* orthorhombic La3Ni3Ga (Cmcm), (130) face, spin polarisation off: r2SCAN meta-GGA work function 2.9 eV
* hexagonal TiS (P63/mmc), (20-21) face: r2SCAN meta-GGA work function 3.4 eV
* hexagonal Zr3GeN2 (P63/mmc), (10-10) face: r2SCAN meta-GGA work function 3.0 eV
* Pt2Mo-type MoNi2, (110) face, spin polarisation off: r2SCAN meta-GGA work function 5.0 eV
* CaCu3S3 (R-3), (11-26) surface: r2SCAN meta-GGA work function 5.1 eV
* tetragonal Pt4Cu3Sb (I4/mmm), (116) face: r2SCAN meta-GGA work function 4.9 eV
* monoclinic Hf2ZrO (Cc), (010) face: r²SCAN+rVV10 work function 3.8 eV
* Au2TlBi2 (C2/m), (20-1) surface: r²SCAN+rVV10 work function 4.0 eV
* GdCuSb2 (P4/nmm), (112) surface: r2SCAN meta-GGA work function 4.4 eV
* InHf6N3 (P21/m), (20-1) surface: DFT (PBEsol) work function 4.1 eV
* Zr6ZnGa (Pm-3), (110) surface: r2SCAN meta-GGA work function 3.5 eV
* orthorhombic Ti3CO2 (Fddd), (102) face: r2SCAN meta-GGA work function 3.0 eV
* NbSe5 (C2/m), (10-1) surface: rev-vdW-DF2 work function 5.1 eV
* orthorhombic Pt2Ge3 (Pnma), (410) face: r2SCAN meta-GGA work function 4.8 eV
* hexagonal La5Ge3 (P63/mcm), (11-22) face: DFT (PBEsol) work function 3.1 eV
* monoclinic Ta2CoSi2 (C2/m), (31-1) face: r2SCAN meta-GGA work function 4.4 eV
* YZr2N3 (P-3m1), (01-11) surface: r²SCAN+rVV10 work function 2.6 eV
* triclinic Lu7Bi8RuO32 (P1), (10-1) face: r2SCAN meta-GGA work function 4.7 eV
* cubic MgIr2Al (Fm-3m), (110) face: r2SCAN meta-GGA work function 4.6 eV
* tetragonal Fe4Co5 (I4/mmm), (112) face: r2SCAN meta-GGA work function 4.5 eV
* orthorhombic Nd3CuGe2 (Pnma), (101) face: r2SCAN meta-GGA work function 2.8 eV
* rhombohedral Na6CuGe2 (R-3m), (01-12) face: r2SCAN meta-GGA work function 2.4 eV
* orthorhombic TbAl4 (Imma), (101) face: r2SCAN meta-GGA work function 4.1 eV
* Ta2Mo (I4/mmm), (102) surface: r²SCAN+rVV10 work function 4.4 eV
* orthorhombic CuAu (Imma), (114) face: r2SCAN meta-GGA work function 4.8 eV
* tetragonal La2TiPd9 (P4/mmm), (112) face: r2SCAN meta-GGA work function 3.7 eV
* orthorhombic Zr2Ga3 (Fdd2), (100) face: r2SCAN meta-GGA work function 3.9 eV
* tetragonal W2AlSi3 (P4mm), (110) face: r2SCAN meta-GGA work function 4.2 eV
* Y4TeS2 (R-3m), (10-14) surface: r2SCAN meta-GGA work function 2.9 eV
* Ti3IrN (Cmcm), (110) surface: DFT (PBEsol) work function 3.5 eV
* CoSn-type FeSn, (20-21) face: r2SCAN meta-GGA work function 4.2 eV; vs measured: FeSn (hexagonal kagome (alternating Fe3Sn and Sn2 layers), P6/mmm): work function = 4.1 eV (film, (0001) face, secondary electron cut-off photoemission)
* tetragonal Zr2FeGa8 (P4/mmm), (101) face: r2SCAN meta-GGA work function 4.2 eV